DFT results

Crystal; Symmetry; Method; Remark; Result; experimental value
As2 Ba1 O8 Sc1; C2/m; hybrid DFT (HSE06); -; computed band gap 2.56 eV; -
KCoMnCl5; C2/c; r2SCAN+U+rVV10; -; "hole effective mass along [001] 2.5 m₀; b-axis hole effective mass 9.9 m₀; effective mass of holes normal to the (100) plane 20 m₀"; -
Ag2 Se1 Si1 Te2; Cmc21; r2SCAN+rVV10; -; "conduction-band density-of-states effective mass 0.15 m₀; N_C (300 K) 1.5e+18 per cm³; E_CB2 − E_CB1 0.58 eV; hole effective mass m_h* 0.68 m₀; valence band DOS mass 1.2 m₀; hole effective density of states (Nv) at 300 K 3.3e+19 per cm³"; -
Bi1 Ca2 In1 Sb1; P21/m; r2SCAN+rVV10; -; "wavelength at the reflectance minimum 460 nm; dip reflectance 39 %"; -
MnRhIr2; I-4m2; DFT (r2SCAN); -; Fermi-level density of states 0.90 per eV per atom; -
Cr1 Nb1 O6 V1; P42nm; r2SCAN+U shifted to the HSE06 gap; -; "computed absorption edge offset above E_g 0.25 eV; direct absorption onset at α = 10 μm⁻¹ 2.73 eV; direct contribution to the absorption coefficient at 589 nm 0.00 per μm; photovoltaic efficiency limit of a 0.5 μm film from direct optical transitions 11.8 %"; -
Tl2UPu2S6; C2/m; r2SCAN+rVV10 shifted to the HSE06 gap; -; "refractive index along c* at a wavelength of 589 nm 2.46; index of refraction for b-polarized light (589 nm) 3.41; refractive index n along [100] at λ = 589 nm 4.02"; -
TiNiRhAl; F-43m; DFT (r2SCAN); -; "mean Ti Bader volume 9.2 Å3; mean Ni Bader volume 15.2 Å3; mean Rh Bader volume 22.4 Å3; mean Al Bader volume 6.7 Å3"; -
Nb2 Ti1 Zn1; P4mm; DFT (r2SCAN); -; "σ_abs/V for a small spherical nanoparticle in water at λ = 400–700 nm 13 μm²/μm³; σ_abs/V for a small spherical nanoparticle in water at λ = 700–1350 nm 4.3 μm²/μm³"; -
Np1 O4 Pu1; R-3m; r2SCAN+U; -; total magnetic moment per atom 1.17 μB per atom; -
Ag1 Au1 Sb4; P2/m; r2SCAN+rVV10; -; "ε_2^inter(0.5 eV) 106; ε_2^inter(0.75 eV) 56; ε_2^inter(1 eV) 46; ε_2^inter(1.25 eV) 56; ε_2^inter(1.5 eV) 56; ε_2^inter(2 eV) 29"; -
C14H28N12O10; P-1; r2SCAN+rVV10 shifted to the HSE06 gap; -; "refractive index in the long-wavelength limit 1.69; electronic contribution to the dielectric constant 2.86; real refractive index (589 nm) 1.72; birefringence in the long-wavelength limit 0.334; birefringence at a wavelength of 589 nm 0.360; Abbe number 38"; -
O5 Sn1 Sr1 V1; C2/c; r2SCAN+U; elastically unstable; D_calc 5.08 g/cc; -
orthorhombic terbium chromite; -; hybrid DFT (HSE06); 4f levels left out; computed band gap 4.41 eV; band gap = 3.27 eV (powder, UV-Vis diffuse reflectance)
Au1 Rh1 Ta1 Ti1; P4mm; DFT (r2SCAN); -; "spectral reflectance R(λ) at 450 nm 53 %; spectral reflectance R(λ) at 550 nm 54 %; spectral reflectance R(λ) at 633 nm 51 %; spectral reflectance R(λ) at 650 nm 52 %"; -
Na3 Np2 Pa1 S6; C2/m; DFT (r2SCAN); -; "Pa–S nearest-neighbor distance 2.77 Å; Np–S nearest-neighbor distance 2.83 Å; Na–S nearest-neighbor distance 2.90 Å"; -
Ni1 Pt7 Rh4; P-3m1; DFT (r2SCAN); -; Fermi-level density of states 1.41 per eV per atom; -
nickel titanate; P1; r2SCAN+U; -; "stiffness coefficient c45 -5.5 GPa; stiffness coefficient c46 -1.0 GPa; stiffness coefficient c56 1.5 GPa"; -
Cs2RbHg2F7; I4/mmm; DFT (r2SCAN); -; "conduction-band density-of-states effective mass 0.54 m₀; N_C (300 K) 9.9e+18 per cm³; E_CB2 − E_CB1 1.23 eV; hole effective mass m_h* 1.7 m₀; valence band DOS mass 7.3 m₀; hole effective density of states (Nv) at 300 K 5e+20 per cm³"; -
C16H16N2O4Zn; P2/c; r2SCAN+rVV10; -; "number of electrons in occupied 2p states per C atom 2.7; centroid of the occupied C 2p PDOS (E_VBM = 0) -4.79 eV; number of electrons in occupied 2p states per O atom 4.8; centroid of the occupied O 2p PDOS (E_VBM = 0) -2.51 eV"; -
F3 H3 In1 N1; Aem2; r2SCAN+rVV10; -; "number of electrons in occupied 1s states per H atom 0.4; centroid of the occupied H 1s PDOS (E_VBM = 0) -4.88 eV; number of electrons in occupied 2p states per F atom 5.7; centroid of the occupied F 2p PDOS (E_VBM = 0) -1.52 eV"; -
Br6 Cd1 Rb1 U1; P-31c; r2SCAN+U; -; "distance to the convex hull 33 meV per atom; D_calc 4.27 g/cc"; -
magnesium silicide; Pnma; DFT (r2SCAN); -; "number of electrons in occupied 3p states per Si atom 4.4; band center ε_3p − E_F of occupied Si states -2.44 eV"; -
Y2Cu7Ga3; P2/m; DFT (r2SCAN); -; "V_zz at the Y nucleus 5.04 ×10²¹ V/m²; EFG asymmetry parameter η at the Y site 0.27"; -